First-principles data

We ran MACE-MPA-0 (machine-learned potential) on Ru on the Fe site (Ru_Fe) in FeRh2Pt9 (space group P4/mmm, No. 123) (substitution level 1/4) and found that its substitution energy E_sub is 1.06 eV.
When Zn on the Pd site (Zn_Pd) in Pd2AgSn (space group P4/mmm, No. 123) (substitution level 1/16) is calculated with LDA, the average DOS within approximately ±0.4 eV of the Fermi level is 0.458 states/eV per atom.
When the (010) face of Ga2Al2NP3 (space group Cm, No. 8) (9.1 Å thick layer) is calculated with HSE06, the calculated min. direct gap is 1.845 eV.
We ran r²SCAN on ordered SrPtAl1.5Ga0.5Si (space group C2, No. 5) and found that its average DOS within approximately ±0.4 eV of the Fermi level is 0.337 states/eV per atom and its mixing energy relative to SrPtAl2Si and SrPtGa2Si in the I4mm structure is 3.166 meV/atom.
When the (100) face of Cu2SnTe3 (space group Imm2, No. 44) (6.5 Å thick layer) is calculated with r²SCAN+SOC, the WF is 4.90 eV.
When Mg4Pt3 (space group R-3m, No. 166) is calculated with HSEsol, the average DOS within approximately ±0.4 eV of the Fermi level is 0.277 states/eV per atom.
When Cd on the Mn site (Cd_Mn) in YMnCo4 (space group F-43m, No. 216) (substitution level 1/4) is calculated with HSE06, the average DOS within approximately ±0.4 eV of the Fermi level is 0.367 states/eV per atom, the spin polarisation in the vicinity of the Fermi level is 0.66 %, the net magnetic moment of the simulation cell (spin only) is 39.33 Bohr magnetons and the largest local magnetic moment (spin contribution) is 4.303 Bohr magnetons.
We ran r²SCAN on Zn on the Fe site (Zn_Fe) in B20 FeSi (substitution level 1/16) and found that its cell parameter a is 4.447 angstrom, its doped-site bond distance d_avg, averaged over the 13 nearest neighbours is 2.577 angstrom and its change in average atomic volume is 3.028 %.
When Zr2In (space group P63/mmc, No. 194) is calculated with GGA-PBEsol, the elastic constant C33 is 210.0 GPa, the elastic constant C44 is 47.32 GPa, the Poisson's ratio νH in the Hill approximation is 0.296, the speed of sound (longitudinal, polycrystalline) is 4.811 km/s, the transverse sound velocity vt of the polycrystalline aggregate is 2.590 km/s and the elastic Debye temperature θD is 309.0 K.
We ran CHGNet 0.3.0 (machine-learned potential) on Ba2UCuO6 (space group I4/m) and found that its average volume per atom is 15.4 Å³/atom.
We ran HSE06 on SrRuO3 (space group I4/mcm, No. 140) and found that its largest local magnetic moment (spin contribution) is 1.267 Bohr magnetons. Experiment gives SrRuO3 (Pnma) an ordered moment of 1.4 μB (for Ru, at a low temperature, by neutron diffraction, on a powder).
We ran r²SCAN on IrP2 (space group P21/c) and found that its median ħω of optical transitions is 4.497 eV.
We ran HSEsol on the (100) face of La6AgGa (space group I4/mmm, No. 139) (8.0 Å thick layer) and found that its calculated band gap Eg is 0.00 eV.
We ran GGA-PBEsol on Y on the Ir site (Y_Ir) (site 2 of 2) in FeIr3 (space group P4/mmm, No. 123) (substitution level 1/24) and found that its cell parameter a is 3.796 angstrom, its unit cell dimension c is 3.789 angstrom, its doped-site bond distance d_avg, averaged over the 12 nearest neighbours is 2.766 angstrom and its change in average atomic volume is 2.181 %.
When Bi on the Si site (Bi_Si) in wurtz-kesterite Ag2FeSiS4 (substitution level 1/4) is calculated with mBEEF, the net magnetic moment of the simulation cell (spin only) is 17 Bohr magnetons and the largest local magnetic moment (spin contribution) is 3.560 Bohr magnetons.
We ran PET-OMAD-S (machine-learned potential) on Pt on the Ir site (Pt_Ir) in YIrSn (space group Pnma, No. 62) (substitution level 1/8) and found that its substitution energy E_sub is -0.80 eV.